Computed values

NbTeF2 (space group C2/m) by r²SCAN+rVV10 => V/N 21 Å3/atom
Ca1 Mn1 Si1 (space group P4/nmm, No. 129) by DFT (r2SCAN) => V/N 21 Å3/atom [lab value: volume 20.82 Å³/atom (diffraction)]